{"formula": "cubic ordered Ga0.25Al0.75N", "sg": "P-43m, no. 215", "case": "-1% biaxial strain parallel to (001)", "xc": "GW (G0W0 from PBE)", "calculated bandgap energy [eV]": 4.69, "observed": "Ga0.25Al0.75N (alloy, wurtzite, P63mc): band gap 5.25 eV (film, 300 K, deep-UV photoluminescence)"}
{"formula": "Cd5HgS5Se", "sg": "P31m", "xc": "GGA-PBEsol", "calculated bandgap energy [eV]": 0.69}
{"formula": "orthorhombic beryllium zinc oxide (Be3ZnO4)", "sg": "Amm2, no. 38", "case": "+2.25% strain along [010], no Poisson relaxation", "xc": "HSE06@PBE", "calculated bandgap energy [eV]": 5.36}
{"formula": "orthorhombic tridymite (SiO2)", "sg": "C222_1, no. 20", "case": "+1% [100] uniaxial strain", "xc": "PBE0@PBE", "calculated bandgap energy [eV]": 8.07, "observed": "unstrained SiO2 (quartz, P3121): band gap 9.0 eV (approximate)"}
{"formula": "orthorhombic ordered PtSi0.5Ge0.5", "sg": "Pmc2_1, no. 26", "xc": "TPSS", "calculated bandgap energy [eV]": 0.00}
{"formula": "Cr", "sg": "Fm-3m", "xc": "GGA-PBE", "calculated bandgap energy [eV]": 0.00, "observed": "Cr (phase not stated): band gap 0 eV (metallic, no gap)"}
{"formula": "monoclinic As2Se3", "sg": "C2/m, no. 12", "xc": "HSE", "calculated bandgap energy [eV]": 0.96, "observed": "As2Se3 (amorphous): optical gap 1.76 eV (Tauc plot)"}
{"formula": "rhombohedral platinum telluride (PtTe)", "sg": "R-3m, no. 166", "case": "-3.6% biaxial strain parallel to (10-10)", "xc": "LDA", "calculated bandgap energy [eV]": 0.00, "observed": "unstrained PtTe (R-3m): band gap 0 eV (a metal, no gap)"}
{"formula": "monoclinic AlYSi2O7", "sg": "C2/m, no. 12", "xc": "WC", "calculated bandgap energy [eV]": 4.40}
{"formula": "hexagonal yttrium lutetium oxide (YLuO3)", "sg": "P6_3/mmc, no. 194", "xc": "HSE", "calculated bandgap energy [eV]": 4.85}
{"formula": "tetragonal manganese zinc oxide (MnZnO2)", "sg": "I4_1/amd, no. 141", "xc": "GGA-PBEsol", "calculated bandgap energy [eV]": 0.00}
{"formula": "tetragonal ordered Al0.2Sc0.8N", "sg": "I4/m, no. 87", "case": "+0.75% [001] uniaxial strain", "xc": "GGA-PBEsol", "calculated bandgap energy [eV]": 0.18}
{"formula": "monoclinic scandium aluminum phosphide (Sc5Al2P7)", "sg": "C2/m, no. 12", "case": "-1% biaxial strain parallel to (010)", "xc": "LAK", "calculated bandgap energy [eV]": 0.00}
{"formula": "orthorhombic ordered W0.5Mo0.5", "sg": "Ama2, no. 40", "case": "+2.4% biaxial strain parallel to (010)", "xc": "optB88-vdW", "calculated bandgap energy [eV]": 0.00}
{"formula": "monoclinic Ge2SiC", "sg": "Cm, no. 8", "xc": "vdW-DF-cx", "calculated bandgap energy [eV]": 0.00}
{"formula": "LaBiAl2O6", "sg": "R32", "case": "-4.5% biaxial strain in the (0001) plane", "xc": "PBE+D4", "calculated bandgap energy [eV]": 2.83}
{"formula": "Li4TeO5", "sg": "P-1", "case": "-4.5% biaxial strain in the (010) plane, other dimensions held", "xc": "PBE0@PBE", "calculated bandgap energy [eV]": 5.79}
{"formula": "rhombohedral Ni4Sb3S5", "sg": "R3, no. 146", "case": "using the Ni4As3S5 cell parameters", "xc": "r²SCAN", "calculated bandgap energy [eV]": 0.00}
{"formula": "tin bismuth telluride (SnBi2Te4)", "case": "two-dimensional crystal", "xc": "HSE06@PBE", "calculated bandgap energy [eV]": 0.98}
{"formula": "orthorhombic CaSrAsI", "sg": "Pmm2, no. 25", "xc": "GGA-PBEsol", "calculated bandgap energy [eV]": 0.64}
{"formula": "colquiriite AlCaLiF6", "xc": "GGA-PBEsol", "calculated bandgap energy [eV]": 7.77, "observed": "band gap 12.65 eV (single crystal, synchrotron VUV reflection and luminescence excitation spectra)"}
{"formula": "Sn3GeO8", "sg": "Cmmm", "case": "-3% uniaxial strain along [001]", "xc": "rSCAN", "calculated bandgap energy [eV]": 1.48}
{"formula": "TaN", "sg": "I41md", "case": "-1% biaxial strain in the (110) plane", "xc": "optB88-vdW", "calculated bandgap energy [eV]": 0.66, "observed": "unstrained TaN (ε, hexagonal, P-62m): band gap 0 eV (a metal, no gap)"}
{"formula": "orthorhombic intermetallic AuCuSn8", "sg": "C222, no. 21", "case": "-2% [100] uniaxial strain", "xc": "r²SCAN", "calculated bandgap energy [eV]": 0.00}